Computed values

[GGA-PBEsol] Ti₄O₂PSe [P6̄m2]: average volume per atom = 12 A^3/atom
[GGA-PBEsol] Ga2SeS3 [P1]: average volume per atom = 22 A^3/atom
[GGA-PBEsol] BaCa₃Zn₄Ge₄ [C2/m], -1.6% uniaxial strain along [001]: average volume per atom = 22 A^3/atom
[GGA-PBEsol] BaSrAsI [R3m], -0.8% biaxial strain in the (11-20) plane: average volume per atom = 37 A^3/atom
[GGA-PBEsol] orthorhombic stannous sulfide [Pnma], at 4.5 GPa: average volume per atom = 21 A^3/atom; vs experiment: SnS (Pnma) at ambient pressure: volume = 24.31 Å³/atom (diffraction)
[LAK] HfNb₂AlC₄ [Pmmm]: average volume per atom = 11 A^3/atom
[DFT-LDA] Sc₃GaO [Pm3̄m]: average volume per atom = 15 A^3/atom
[HSE12s] BaLa2O4 [Cmcm]: average volume per atom = 18 A^3/atom
[PET-OMAD-S (machine-learned potential)] ordered Cs₀.₅Rb₀.₅Br [R3̄m]: average volume per atom = 43 A^3/atom
[r2SCAN meta-GGA] ordered GaP₀.₈As₀.₂ [Imm2]: average volume per atom = 21 A^3/atom
[PBEsol+SOC] SrPdH₆ [R3̄m]: average volume per atom = 10 A^3/atom
[rev-vdW-DF2] Ca₂HfZrSb₂P₂ [P2/m]: average volume per atom = 25 A^3/atom
[GGA-PBEsol] NaLuO₂ [P6₃/mmc]: average volume per atom = 13 A^3/atom
[r2SCAN meta-GGA] AlBiO3 [C2/m]: average volume per atom = 12 A^3/atom
[AM05] LaAuZn₂In [F222]: average volume per atom = 20 A^3/atom
[DFT-LDA] sodium metagallate (NaGaO₂) [I4̄2d] (remark: doubtful: it relaxed to a cell whose proportions differ from the given one's by over 8%): average volume per atom = 12 A^3/atom; vs experiment: NaGaO2 (Pna21): volume = 13.12 Å³/atom (diffraction)